First-principles data

When VOs (#221) is calculated with GGA-PBE, the mean atomic volume is 13.8 Å³/atom.
We ran r²SCAN on Li2NiAl2O5 (Cm) and found that its mean atomic volume is 8.1 Å³/atom.
When ZrPtAl (#189) is calculated with r²SCAN, the mean atomic volume is 17.7 Å³/atom.
When Ba₃SiO₃ (#63) is calculated with r²SCAN, the mean atomic volume is 21.9 Å³/atom.
We ran r²SCAN on BaSi3O7 (C2) and found that its mean atomic volume is 13.9 Å³/atom.
When Th₂MnAl₄ (#63) is calculated with r²SCAN, the mean atomic volume is 22.3 Å³/atom.
We ran r²SCAN on BaLu₂PdO₅ (#127) and found that its mean atomic volume is 13.3 Å³/atom.
We ran GGA-PBE on La₃Al (#123) and found that its mean atomic volume is 32.3 Å³/atom.
When K₂HfS₃ (#193) is calculated with r²SCAN+rVV10, the mean atomic volume is 25.5 Å³/atom.
When Rb₂LuScCl₆ (#164) is calculated with HSEsol, the mean atomic volume is 27.7 Å³/atom.
When ordered K₁.₂₅Na₀.₇₅PtAs₂ (#38) is calculated with r²SCAN+rVV10, the mean atomic volume is 21.7 Å³/atom.
We ran r²SCAN+U on RbKCoO₃ (#39) and found that its mean atomic volume is 19.0 Å³/atom.
We ran r²SCAN on Ni₂TiIn (#225) and found that its mean atomic volume is 13.9 Å³/atom.
We ran r²SCAN on ordered Cs₀.₆Li₀.₄Cl (#115) and found that its mean atomic volume is 29.3 Å³/atom.
Measurements on LiBF4 (P3121) find a volume of 12.67 Å³/atom (200 K, diffraction). We ran r²SCAN+rVV10 on LiBF₄ (#111) and found that its mean atomic volume is 11.0 Å³/atom.
When Tl2CrCl4 (Cmce) is calculated with r²SCAN+rVV10, the mean atomic volume is 27.2 Å³/atom.
We ran r²SCAN on Mg₂VO₄ (#74) and found that its mean atomic volume is 10.5 Å³/atom.
We ran r²SCAN on Na₂Ni₂O₄I (#8) and found that its mean atomic volume is 15.1 Å³/atom.
When LiScGe₂O₆ (#146) is calculated with r²SCAN, the mean atomic volume is 10.0 Å³/atom.
When Dy₃Tl₅ (#63) is calculated with GGA-PBE, the mean atomic volume is 27.2 Å³/atom.
When TlPO4 (Cmcm) is measured, the volume is 12.73 Å³/atom (diffraction). When TlPO₄ (#82) is calculated with r²SCAN, the mean atomic volume is 16.3 Å³/atom.
We ran GGA-PBE on Nb2AlC MAX phase (P63/mmc) and found that its mean atomic volume is 14.7 Å³/atom.
When GdHfN₂ (#166) is calculated with r²SCAN, the mean atomic volume is 13.2 Å³/atom.
When BaThBr₆ (#51) is calculated with r²SCAN, the mean atomic volume is 32.3 Å³/atom.
We ran r²SCAN on Th₃Au₄ (#148) and found that its mean atomic volume is 24.7 Å³/atom.
In the lab, VF4 (P21/c) shows a volume of 12.83 Å³/atom (diffraction). When VF4 (P21/c) is calculated with r²SCAN+U, the mean atomic volume is 12.8 Å³/atom.
When Sb2O3 (Fd-3m) is measured, the volume is 17.34 Å³/atom (diffraction). When Sb₂O₃ (#62) is calculated with GGA-PBE, the mean atomic volume is 15.7 Å³/atom.
We ran HSE06+D3 on BOF (#36) and found that its mean atomic volume is 12.7 Å³/atom.
When RbFeMo₂O₈ (#164) is calculated with r²SCAN, the mean atomic volume is 17.5 Å³/atom.
When TlAuSe (Cmcm) is calculated with GGA-PBE, the mean atomic volume is 31.4 Å³/atom.
When RaBr₂ (#225) is calculated with r²SCAN+rVV10, the mean atomic volume is 40.2 Å³/atom.
When OsP4 (P21/c) is calculated with r²SCAN, the mean atomic volume is 15.8 Å³/atom.